{"formula": "GaP3SnZn", "sg": "Cc, #9", "xc": "r²SCAN", "electron effective mass m* [m_0]": 0.16}
{"formula": "GaOCl (gallium oxychloride)", "sg": "Pca2_1, #29", "xc": "r²SCAN", "electron effective mass m* [m_0]": 0.47}
{"formula": "Zn2AlPS2", "sg": "Imm2", "xc": "r2SCAN+rVV10", "electron effective mass m* [m_0]": 0.39}
{"formula": "Cl2O2Sr2Zn", "sg": "I4/mmm, #139", "xc": "r2SCAN+rVV10", "electron effective mass m* [m_0]": 0.43}
{"formula": "IMnSbTe2", "sg": "P3m1, #156", "xc": "r2SCAN+rVV10", "electron effective mass m* [m_0]": 0.34}
{"formula": "GaGe2LiO6", "sg": "R3, #146", "xc": "r²SCAN", "electron effective mass m* [m_0]": 0.33}
{"formula": "Sr3CdTa2O9", "sg": "P-3m1", "xc": "r²SCAN", "electron effective mass m* [m_0]": 1.00}
{"formula": "CaSe3TlY", "sg": "Imm2, #44", "xc": "r2SCAN+rVV10", "electron effective mass m* [m_0]": 0.74}
{"formula": "CuGe2In2P5", "sg": "C2, #5", "xc": "r²SCAN", "electron effective mass m* [m_0]": 0.20}
{"formula": "RbMnCl3 (rubidium manganese trichloride)", "sg": "Pm-3m, #221", "xc": "r2SCAN+U+rVV10", "electron effective mass m* [m_0]": 0.92}
{"formula": "KOTl", "sg": "C2/m, #12", "xc": "r²SCAN", "electron effective mass m* [m_0]": 0.42}
{"formula": "KTaO3 (potassium tantalate)", "sg": "Pm-3m, #221", "xc": "r²SCAN", "electron effective mass m* [m_0]": 0.46, "measured": "electron mass = 0.69 m_e (perovskite)"}
{"formula": "STe3", "sg": "P3_121, #152", "xc": "r²SCAN", "electron effective mass m* [m_0]": 0.48}
{"formula": "zinc blende gallium nitride", "xc": "r²SCAN", "electron effective mass m* [m_0]": 0.18, "measured": "electron mass = 0.15 m_e (zincblende)"}
{"formula": "S3SbTl3", "sg": "R3m, #160", "xc": "r²SCAN", "electron effective mass m* [m_0]": 0.84, "measured": "electron mass = 0.12 m_e (10 K, from exciton line shapes in wavelength-modulated reflection)"}
{"formula": "α-tellurium dioxide", "xc": "r²SCAN", "electron effective mass m* [m_0]": 1.08}
{"formula": "Si2ON2 (disilicon dinitride oxide)", "sg": "C2/c, #15", "xc": "r²SCAN", "electron effective mass m* [m_0]": 0.72}
{"formula": "AgCrSe2 (silver chromium diselenide)", "sg": "R3m, #160", "xc": "r2SCAN+rVV10", "electron effective mass m* [m_0]": 0.52}
{"formula": "MoO4Sn", "sg": "I4_1/a, #88", "xc": "r²SCAN", "electron effective mass m* [m_0]": 0.97}
{"formula": "TlI3 (thallium triiodide)", "sg": "Pnma, #62", "xc": "r2SCAN+rVV10", "electron effective mass m* [m_0]": 1.07}
{"formula": "AsOYZn", "sg": "P4/nmm, #129", "xc": "r²SCAN", "electron effective mass m* [m_0]": 0.88}
{"formula": "HgS4W2", "sg": "P-6m2, #187", "xc": "r2SCAN+rVV10", "electron effective mass m* [m_0]": 0.65}
{"formula": "GeS2Sn", "sg": "Pmc2_1, #26", "xc": "r2SCAN+rVV10", "electron effective mass m* [m_0]": 0.40}
{"formula": "CaI2InTe", "sg": "P-3m1, #164", "xc": "r2SCAN+rVV10", "electron effective mass m* [m_0]": 0.26}